Calculated properties

Calculations on zinc telluride (P63mc) (+1% equibiaxial strain in (0001)) with PBEsol yield a calculated band-gap energy of 1.23 eV. As measured, unstrained ZnTe (F-43m) has a band gap of 2.2 eV (approximate). Calculations on NaFe2Sb2 (I4/mmm) (+1.6% uniaxial strain along [100], other dimensions held) with PBEsol yield a calculated band-gap energy of 0.00 eV. Calculations on Ni2AgCu3Al2 (R3m) with PBEsol+DMFT yield a calculated band-gap energy of 0.00 eV. With r2SCAN+rVV10, we obtain for Ni5V (C2/m) (at the lattice parameters of TiNi5) a calculated band-gap energy of 0.00 eV. Calculations on CoFe3Ni7Pt (Pmm2) with PBEsol yield a calculated band-gap energy of 0.00 eV. Calculations on B5CSm (P4mm) with SCAN+rVV10 yield a calculated band-gap energy of 0.00 eV. Calculations on VNO2F6 (C2/m) with HSE06+D3(BJ) yield a calculated band-gap energy of 5.05 eV. Calculations on Fe6Ge4NbSi2 (P6/mmm) with HSE06 yield a calculated band-gap energy of 0.00 eV. Calculations on AgAuBa4O6 (Cmcm) with sX-LDA yield a calculated band-gap energy of 2.80 eV. Calculations on Ge3Se2SnTe2 (P4mm) (+1.6% strain applied along the [110] axis) with LDA yield a calculated band-gap energy of 0.35 eV. Calculations on Au3BiSe4 (C2/m) with HSE06 yield a calculated band-gap energy of 0.00 eV. With HSE06+D3, we obtain for C30H18 (P21/c) a calculated band-gap energy of 3.29 eV. With HSE06, we obtain for CCaCo (P4/nmm) a calculated band-gap energy of 0.00 eV. With HSE12, we obtain for Ce2Ir3PdSi4 (P-4m2) (at 7.5 GPa) a calculated band-gap energy of 0.00 eV. Calculations on O8Ta3Ti (I-42m) with HSE06 (remark: doubtful) yield a calculated band-gap energy of 0.92 eV. Calculations on NSiTi2 (R-3m) with HSE06 yield a calculated band-gap energy of 0.00 eV. Calculations on In5PSb4 (I-4) (external pressure of 3 GPa) with PBEsol (remark: doubtful: the gap is so narrow that the bands may be crossed or inverted) yield a calculated band-gap energy of 0.09 eV. Calculations on Pt3ZnSb2 (Cmcm) (on the lattice of Pt3BiSb2) with PBEsol yield a calculated band-gap energy of 0.00 eV. With r2SCAN+rVV10, we obtain for C2Mo2N3Si3 (R3m) (external pressure of 16 GPa) a calculated band-gap energy of 0.00 eV. Calculations on C10H7F2N3O (P-1) (at 0.5 GPa) with r2SCAN+D3(BJ) yield a calculated band-gap energy of 3.39 eV. Calculations on Br5IMg2Mn (Cm) (spins antiparallel between neighbouring (110) planes) with PBEsol0 yield a calculated band-gap energy of 5.33 eV. Calculations on PtS2Se2Ti (P-3m1) with rev-vdW-DF2 yield a calculated band-gap energy of 0.00 eV. With HSE06, we obtain for silver (Fm-3m) (+0.75% equibiaxial strain in (111)) a calculated band-gap energy of 0.00 eV. Measurements on unstrained Ag (Fm-3m) find a band gap of 0 eV (a metal, no gap). Calculations on Zn3In3Si2TaO14 (P321) with PBE0 yield a calculated band-gap energy of 4.36 eV.